Simulation summary

[r2SCAN] Sr2SnTiO6 [P4/mmm]: computed band gap = 2.34 eV
[PBEsol] Cd4Hg2SeS5 [P3m1], +3% biaxial strain in the (11-20) plane: computed band gap = 0.00 eV
[GLLB-SC] cubic CsPbCl3 [Pm-3m], -1.6% biaxial strain in the (111) plane: computed band gap = 3.22 eV
[HSE06] rhombohedral LiMnF3 [R-3c, #167] (remark: not the ground state): computed band gap = 4.46 eV
[r2SCAN] rhombohedral GeSi9 [R3m, #160], under uniaxial strain of +1.6% in the [0001] direction: computed band gap = 0.67 eV
[r2SCAN+rVV10] monoclinic FePTe3 [C2/m, #12] (remark: doubtful: it relaxed to a cell whose proportions differ from the given one's by over 8%): computed band gap = 0.09 eV
[HSE06] cubic HfOS [P213, #198]: computed band gap = 3.99 eV
[GW (G0W0@PBE)] monoclinic ZrO2 [P21/c]: computed band gap = 5.10 eV; vs observed: band gap = 5.5 eV
[HSE06@PBE] tetragonal HfGeO4 [P-4m2, #115], at the lattice parameters of HfSnO4: computed band gap = 1.66 eV
[PBEsol] tetragonal AuIn [P4/mmm, #123], relaxed from P4/mmm: computed band gap = 0.00 eV; vs observed: AuIn (phase not stated): band gap = 0 eV (a metal, no gap)
[HSE06@PBE] triclinic CsSrBr3 [P1, #1], under an applied pressure of 2 GPa: computed band gap = 5.48 eV
[HSEsol] InGaSSe, 2D slab: computed band gap = 2.84 eV
[HSE06@PBE] tetragonal Ba2BiTaO6 [I4/m, #87], under uniaxial strain of +1.2% in the [001] direction: computed band gap = 3.84 eV; vs observed: Ba2BiTaO6 (R-3): band gap = 3.2 eV (film, 40 nm, optical absorption)
[LDA] Sn2Si2CGe3 [R3m], at 3 GPa: computed band gap = 0.00 eV
[PBE0] InGaS3 [R3c], +3% biaxial strain in the (0001) plane, other dimensions held: computed band gap = 1.56 eV; vs observed: unstrained InGaS3 (P61): band gap = 2.73 eV (imaging spectroscopic ellipsometry)
[r2SCAN+rVV10] rhombohedral AgTaO3 [R-3c, #167]: computed band gap = 2.20 eV
[HSE06@PBE] trirutile MgTa2O6: computed band gap = 4.71 eV; vs observed: band gap = 4.28 eV (absorption edge in optical transmission)
[GLLB-SC] tetragonal InGaAl2N4 [P-42m, #111], under an applied pressure of 7.5 GPa: computed band gap = 3.41 eV
[vdW-DF] tetragonal La2PbS4 [I-42d, #122], +3% strain along [110], no Poisson relaxation: computed band gap = 2.17 eV
[PBEsol] cubic Li2WO4 [Fd-3m, #227], ε_biax = -1.2% in the (001) plane: computed band gap = 4.62 eV; vs observed: unstrained Li2WO4 (R-3): optical gap = 4.1 eV (direct-transition Tauc fit, Kubelka-Munk Tauc plot)
[PBEsol] monoclinic Cr3Ru3P2 [Pm, #6], ε_biax = +2% in the (010) plane: computed band gap = 0.00 eV
[HSE06@PBE] trigonal YLaAl2O6 [P-3m1, #164]: computed band gap = 5.03 eV
[PBE] YSc2AlN4 [P4/mmm]: computed band gap = 0.23 eV
[PBEsol] Li2TaNbO6 [R3], -0.8% uniaxial strain along [11-20]: computed band gap = 3.46 eV
[r2SCAN+D3(BJ)-ATM] cubic Sn3N4 [I-43d, #220]: computed band gap = 0.60 eV; vs observed: Sn3N4 (γ, spinel, Fd-3m): band gap = 1.55 eV
[PBEsol] Zr2TlC MAX phase, ε_biax = -1.5% in the (11-20) plane: computed band gap = 0.00 eV
[GW (G0W0@PBE)] tetragonal PbTiO3 [P4mm], +0.8% uniaxial strain along [001]: computed band gap = 3.39 eV
[rSCAN] InGa3O6 [R-3], R-3 order with 50% unlike pairs: computed band gap = 2.69 eV; vs observed: In0.5Ga1.5O3 (alloy, monoclinic beta-Ga2O3 type (dominant), C2/m): band gap = 4.55 eV (film)
[HSEsol] rhombohedral ZnCl2 [R-3m, #166]: computed band gap = 5.33 eV
[r2SCAN+D3(BJ)] Tl2SbBi [P4/mmm], at 6 GPa: computed band gap = 0.00 eV
[r2SCAN] HfZrTiN3 [P3m1], -1.2% biaxial strain in the (0001) plane: computed band gap = 0.00 eV
[WC] orthorhombic MnPtPdNi [Pmmm, #47], at the lattice parameters of MnCoPdNi: computed band gap = 0.00 eV